Within PBE, TiVGe₄ in F222 (-0.8% strain applied along the [100] axis) is found to have a volume of 15 Å³/atom.

InGa₅N₆ in P3m1 (+3% equibiaxial strain in (0001)) was studied in PET-OMat-S (machine-learned potential), where its volume equals 13 Å³/atom.

o-Ni₄B₃ (-1.6% equibiaxial strain in (010)) was studied in PBEsol, where its volume equals 8 Å³/atom. When unstrained Ni4B3 (Pnma) is measured, the volume is 8.36 Å³/atom (diffraction).

CrOsO₆ in P4/mbm (-0.5% equibiaxial strain in (001)) was studied in PET-OMat-S (machine-learned potential), where its volume equals 13 Å³/atom.